Within r2SCAN, V₅Co (Cmmm, orthorhombic) is found to have a volume of 12.7 Å^3/atom.

Within r2SCAN, Y6RhZn (I4/mmm) is found to have a volume of 27.5 Å^3/atom.

Bi2CuMnS5 (Cmc21) was studied in r2SCAN, where its volume equals 22.1 Å^3/atom.

Within r2SCAN+U, V4O3F5 (Cm) is found to have a volume of 11.3 Å^3/atom.

Within r2SCAN, Na2ZrS3 (C2/m) is found to have a volume of 21.0 Å^3/atom.

Within r2SCAN, Ba₃H₅Cl (Cmcm, orthorhombic) is found to have a volume of 21.0 Å^3/atom.

Sc₂Mn₃Ni (C2/m, monoclinic) was studied in r2SCAN, where its volume equals 16.0 Å^3/atom.

CoTe₂O₅ (Pnma, orthorhombic) was studied in r2SCAN+U, where its volume equals 14.7 Å^3/atom.

Within r2SCAN+rVV10, PrAcS₃ (Pnma, orthorhombic) is found to have a volume of 25.9 Å^3/atom.

Ca₂LaAl₉ (R-3m, rhombohedral) was studied in r2SCAN, where its volume equals 20.5 Å^3/atom.

Sr₆TeS₄ (Cmcm, orthorhombic) was studied in r2SCAN+rVV10, where its volume equals 30.2 Å^3/atom.

Within r2SCAN+U, AgBiCuF₆ (C2/c, monoclinic) is found to have a volume of 15.3 Å^3/atom.

Within r2SCAN, ScAg₂Al (P6₃/mmc, hexagonal) is found to have a volume of 18.6 Å^3/atom. Experiment gives ScAg2Al (Fm-3m) a volume of 17.68 Å³/atom (diffraction).

La₂Rh₃AlSi₄ (P-4m2, tetragonal) was studied in r2SCAN, where its volume equals 17.9 Å^3/atom.

CeMg2TiN4 (Pmn21) was studied in r2SCAN, where its volume equals 13.5 Å^3/atom.

CaNi4Ga4 (P42/nmc) was studied in r2SCAN, where its volume equals 14.6 Å^3/atom.

Ti6NbIn5 (Cmmm) was studied in r2SCAN, where its volume equals 18.9 Å^3/atom.

Within r2SCAN, YTiMnSi₂ (I-4m2, tetragonal) is found to have a volume of 17.4 Å^3/atom.

Within r2SCAN, CrIr (Pnma, orthorhombic) is found to have a volume of 13.6 Å^3/atom.

Within r2SCAN+U, K₄PuF₁₀ (C2/m, monoclinic) is found to have a volume of 17.4 Å^3/atom.

ZrCu₂Cd (Fm-3m, cubic) was studied in r2SCAN, where its volume equals 16.0 Å^3/atom.

Bi₂₅MnO₄₀ (C2, monoclinic) was studied in r2SCAN+U, where its volume equals 16.5 Å^3/atom.

ordered Sr₀.₅Ca₀.₅Se (P4/nmm, tetragonal) was studied in r2SCAN+rVV10, where its volume equals 28.2 Å^3/atom.

Within r2SCAN+rVV10, Rb₃Tl₃BaI₈ (R-3m, rhombohedral) is found to have a volume of 48.3 Å^3/atom.